DFT results

Q: What does LDA give for the indium aluminum oxide InAlO3 (R32, rhombohedral)?
A: The volume is 10 Å³ per atom.

Task: estimate the LDA result for the tantalum lead sulfide TaPbS2 (P63/mmc, hexagonal).
Answer: volume 21 Å³ per atom

Q: What does PBEsol give for the palladium nickel silicide PdNiSi2 (P21/m, monoclinic)?
A: The volume is 13 Å³ per atom.

Q: What does PBE give for the yttrium scandium nitride Y3Sc4N7 (C2/m, monoclinic)?
A: The volume is 13 Å³ per atom.

Task: estimate the SevenNet-0 (machine-learned potential) result for ordered Ge0.25Sn0.75O2 (Pmmm, orthorhombic).
Answer: volume 12 Å³ per atom

Task: estimate the PBEsol result for the zirconium platinum silicide ZrPtSi (F-43m, cubic).
Answer: volume 19 Å³ per atom
In the lab, ZrPtSi (Pnma) shows a volume of 16.17 Å³/atom (295 K, diffraction).

Task: estimate the r2SCAN result for zincblende CdS.
Answer: volume 25 Å³ per atom
Experimentally, it has a volume of 24.81 Å³/atom (diffraction).

Q: What does SevenNet-0 (machine-learned potential) give for ScTaMnCo (P4mm)?
A: The volume is 14 Å³ per atom.

Task: estimate the MACE-MPA-0 (machine-learned potential) result for AlIn3PAs2Sb (Pm, monoclinic).
Answer: volume 29 Å³ per atom

Task: estimate the r2SCAN result for the thallium tin chloride Tl2SnCl6 (I4/mmm, tetragonal).
Answer: volume 28 Å³ per atom
In experiments on Tl2SnCl6 (Fm-3m), the volume is 27.53 Å³/atom (diffraction).

Q: What does GFN1-xTB (tight binding) give for ordered Sn0.125Ge0.875 (P-43m, cubic)?
A: The volume is 25 Å³ per atom.

Task: estimate the PBE result for Ag2CeAs2 (P-3m1).
Answer: volume 22 Å³ per atom

Q: What does PBE give for Hg2Zn2SeSTe2 (Pm, monoclinic)?
A: The volume is 29 Å³ per atom.

Task: estimate the PBEsol result for intermetallic Al6CoNi2 (P-31m, trigonal).
Answer: volume 13 Å³ per atom

Q: What does PBEsol give for CoAg (P63/mmc)?
A: The volume is 14 Å³ per atom.

Q: What does LDA give for Hf3Si3N8 (Imm2, orthorhombic)?
A: The volume is 11 Å³ per atom.

Task: estimate the LDA result for the strontium zirconium titanium oxide Sr2ZrTiO6 (I4/m, tetragonal).
Answer: volume 12 Å³ per atom

Q: What does MACE-MPA-0 (machine-learned potential) give for ordered Cs1.5Rb0.5Se3 (Cm, monoclinic) (remark: doubtful: it relaxed to a cell whose proportions differ from the given one's by over 8%)?
A: The volume is 40 Å³ per atom.

Q: What does WC give for the magnesium aluminum silicide Mg3AlSi8 (R-3m, rhombohedral)?
A: The volume is 19 Å³ per atom.

Q: What does optB88-vdW give for the hafnium zirconium platinum selenide HfZrPt2Se8 (C2/m, monoclinic)?
A: The volume is 24 Å³ per atom.

Task: estimate the LDA result for the zinc selenide ZnSe.
Answer: volume 21 Å³ per atom
In experiments on it, the volume is 22.76 Å³/atom (diffraction).

Q: What does SevenNet-l3i5 (machine-learned potential) give for Ru2PtNi (C2/m)?
A: The volume is 14 Å³ per atom.

Q: What does rVV10 give for HfTiS2Se2 (P2/m, monoclinic)?
A: The volume is 23 Å³ per atom.

Q: What does SevenNet-0 (machine-learned potential) give for TaW (P2/m)?
A: The volume is 17 Å³ per atom.